Simulation summary

Q: What does PBEsol give for lithium oxide (Li₂O) (space group Fm3̄m)?
A: The incompressibility is 84 GPa.
As measured, it has a bulk modulus of 90 GPa (anti-fluorite).

Task: estimate the MACE-MPA-0+D3(BJ) (machine-learned potential) result for lead tin titanium oxide (Pb₃Sn₂TiO₉) (space group Pm).
Answer: formation enthalpy -1.92 eV atom⁻¹

Task: estimate the RPBE result for InScO3 (space group R32).
Answer: me* 0.37 m0

Task: estimate the PBEsol result for indium gallium scandium nitride (InGa₄ScN₆) (space group P3m1).
Answer: me* 0.18 m0

Task: estimate the r2SCAN result for PtSe2 (space group P-3m1) (on the lattice of PtS2).
Answer: density of states N(E) averaged over approximately EF ± 0.2 eV 0.220 states/eV per atom

Q: What does PBEsol give for zinc indium scandium oxide (Zn₃InScO₆) (space group R3m) (+2% uniaxial strain along [11-20])?
A: The volume is 12.5 Å³/atom.

Task: estimate the LAK result for rock salt InN.
Answer: calculated energy gap 0.54 eV
When InN (P63mc) is measured, the band gap is 0.7 eV (300 K, direct).

Q: What does PBEsol give for antiperovskite Mn₃PdN (space group Pm3̄m) (spins ferromagnetic)?
A: The density of states N(E) averaged over approximately EF ± 0.4 eV is 0.902 states/eV per atom, the spin polarization near EF is 12.07 % and the maximum local spin moment is 2.506 Bohr magnetons.

Q: What does PBE give for AlGaN2 (space group P3m1)?
A: The formation enthalpy is -0.91 eV atom⁻¹.

Q: What does PBEsol give for Nb₂SiN (space group P4/mmm) (+1.5% shear strain between [110] and [001])?
A: The density of states N(E) averaged over approximately EF ± 0.2 eV is 0.606 states/eV per atom, the average vF is 5.514 10⁵ m/s, the energy difference ΔE with respect to the unstrained lattice is 0.629 meV per atom and the τ is 1.002 GPa.

Q: What does SCAN give for the Ti-Au compound Ti₂Au (space group I4/mmm) (at 1.5 GPa)?
A: The average vF is 4.144 10⁵ m/s.

Task: estimate the HSE06@PBE result for MgSiN₂ (space group R3̄m).
Answer: calculated energy gap 5.72 eV
Experimentally, MgSiN2 (wurtzite-type superstructure, orthorhombic, Pna21) has a band gap of 5.6 eV (powder, X-ray absorption and emission spectroscopy).

Task: estimate the PBEsol result for gallium arsenide (GaAs) (space group R3̄m).
Answer: mass density 5.222 g/cm³, mean nearest-neighbour distance 2.454 Å, lattice parameter a 4.004 Å, lattice parameter c 19.88 Å and average distance from the As site to its 4 nearest neighbors 2.462 Å
Measurements on GaAs (cubic, F-43m) find a density of 5.3 g/cm³ (single crystal).

Task: estimate the r2SCAN result for SnGe3Se4 (space group C2/m) (-1% biaxial strain in the (001) plane).
Answer: lattice parameter a 13.27 Å, lattice parameter b 3.995 Å, lattice parameter c 7.132 Å, mass density 5.838 g/cm³, mean nearest-neighbour distance 2.745 Å and smallest first-neighbour distance of tin 2.935 Å

Task: estimate the PBE result for MnP-type PtSi (+2% biaxial strain in the (100) plane).
Answer: calculated energy gap 0.00 eV
Experiment gives unstrained PtSi (B31, Pnma) a band gap of 0 eV (a metal, no gap).

Task: estimate the PET-OMat-S+D3(BJ) (machine-learned potential) result for Zn2SeTe (space group R3m).
Answer: Voigt–Reuss–Hill shear modulus 22.59 GPa, E_Hill 59.41 GPa, C11 90.41 GPa, C12 36.76 GPa, C13 32.22 GPa and C33 97.62 GPa

Q: What does r2SCAN+SOC give for In₂Sc₄N₃Sb₃ (space group P3m1)?
A: The calculated energy gap is 0.00 eV.

Task: estimate the MACE-MPA-0+D3(BJ) (machine-learned potential) result for Cd₃SiO₅ (space group P4/nmm) (-0.5% biaxial strain in the (001) plane).
Answer: volume 13.1 Å³/atom

Q: What does LDA give for Tl₂VCS (space group P6̄m2) (remark: doubtful)?
A: The volume is 18.7 Å³/atom.

Q: What does revPBE give for hexagonal K3Bi (space group P63/mmc)?
A: The volume is 48.3 Å³/atom.
Experimentally, it has a volume of 45.17 Å³/atom (diffraction).

Task: estimate the PBEsol result for Ga₃NPAs (space group Cm) (+0.5% biaxial strain in the (001) plane).
Answer: density of states N(E) averaged over approximately EF ± 0.4 eV 0.033 states/eV per atom, energy difference ΔE with respect to the unstrained lattice 0.434 meV per atom and direction-averaged in-plane stress σip (positive for tension) 0.856 GPa

Q: What does PET-OMat-S (machine-learned potential) give for cadmium zinc sulfide (CdZnS₂) (space group R3̄m)?
A: The volume is 18.7 Å³/atom.

Q: What does PET-OMat-S (machine-learned potential) give for PtCoNiPdSi₈ (space group R3m)?
A: The formation enthalpy is -0.35 eV atom⁻¹.

Q: What does PW91 give for lead zirconium titanium oxide (Pb₃ZrTi₂O₉) (space group P4mm) (+1% uniaxial strain along [001])?
A: The me* is 0.78 m0.

Task: estimate the PBE result for Cs2ZrPAs (space group Immm).
Answer: formation enthalpy -0.27 eV atom⁻¹

Task: estimate the SevenNet-l3i5 (machine-learned potential) result for cobalt iron boride (CoFeB₂) (space group Amm2).
Answer: incompressibility 278 GPa

Q: What does r2SCAN give for GeSiO4 (space group Imm2) (at 2.5 GPa)?
A: The volume is 17.6 Å³/atom.

Task: estimate the PBEsol result for SnSiO₄ (space group Cmmm).
Answer: mh* (harmonic average over directions) 1.321 m0

Task: estimate the PET-OMat-S (machine-learned potential) result for rock salt MgO.
Answer: vL (polycrystal) 9.420 km/s, transverse acoustic velocity vT in polycrystalline form 5.794 km/s and Debye temperature derived from elastic moduli 894.4 K
Experiment gives it a longitudinal speed of sound of 9.696 km/s (rock salt, 293 K, Hill average of single-crystal constants, resonance), a transverse speed of sound of 6.05 km/s (Voigt-Reuss-Hill average of measured elastic constants) and a Debye temperature of 950 K (cubic, single crystal).

Q: What does r2SCAN give for TiWO4 (space group I-4m2)?
A: The volume is 10.9 Å³/atom.

Q: What does GFN1-xTB (tight binding) give for Ge₂Si₃ (space group C2/m) (-1.2% biaxial strain in the (001) plane)?
A: The energy difference ΔE with respect to the unstrained lattice is 2.701 meV per atom and the direction-averaged in-plane stress σip (positive for tension) is -1.589 GPa.

Task: estimate the PBEsol result for titanium gallium arsenide (Ti₆GaAs) (space group P6̄m2) (-2% biaxial strain in the (0001) plane).
Answer: lattice parameter a 5.495 Å, lattice parameter c 4.623 Å, mass density 5.932 g/cm³, mean nearest-neighbour distance 2.716 Å, smallest first-neighbour distance of gallium 2.748 Å and largest Ga–ligand distance in the first coordination shell 2.794 Å